Calculated properties

According to r²SCAN+rVV10, BaSn3O4 [Cm] (at 2 GPa) has a volume of 17.3 Å³ per atom. At the PET-OMat-S (machine-learned potential) level, τ-AlMn shows a volume of 13.3 Å³ per atom. At the PBEsol level, PtGeSi [P-62m] (at 3 GPa) shows a volume of 15.3 Å³ per atom. According to LDA, HfN₃TiZr [P3m1] has a volume of 10.6 Å³ per atom. According to MEAM (force field), Fe₄MnNi₁₁ [Cm] (+1.2% biaxial strain in the (010) plane) has a volume of 11.4 Å³ per atom. At the PBEsol level, Al₂Ni [P3̄m1] shows a volume of 13.5 Å³ per atom. According to MACE-MPA-0 (machine-learned potential), Ca₂HfO₆Ru [I4/m] has a volume of 12.5 Å³ per atom. At the MACE-MPA-0 (machine-learned potential) level, C₂SiZr [P3m1] (P3m1 order with 38% unlike pairs) shows a volume of 13.6 Å³ per atom. At the PET-OMat-S+D3(BJ) (machine-learned potential) level, Ag₂S₄WZr [P3m1] shows a volume of 18.5 Å³ per atom. According to MACE-MPA-0 (machine-learned potential), O₆SnSr₂Zr [Amm2] has a volume of 14.3 Å³ per atom. At the PBE level, Co₃Li₄MnO₈ [R3̄m] (-1% biaxial strain in the (0001) plane) shows a volume of 8.2 Å³ per atom. According to PET-OMat-S (machine-learned potential), PbSe₂Sn [R3̄m] has a volume of 28.9 Å³ per atom. At the PET-OMat-S (machine-learned potential) level, FeO₆RuTi₂ [R3] (remark: doubtful: it relaxed to a cell whose proportions differ from the given one's by over 8%) shows a volume of 10.6 Å³ per atom. According to SevenNet-l3i5 (machine-learned potential), AuPb4 [Ccce] (started as Ccce) has a volume of 29.6 Å³ per atom. At the PBE level, RbTl2Bi [Fm-3m] (-0.8% biaxial strain in the (001) plane) shows a volume of 35.5 Å³ per atom. At the r2SCAN level, O₂Sr [Cmmm] (at 4 GPa) shows a volume of 13.8 Å³ per atom. Experiment gives O2Sr (I4/mmm) at ambient pressure a volume of 13.76 Å³/atom (diffraction).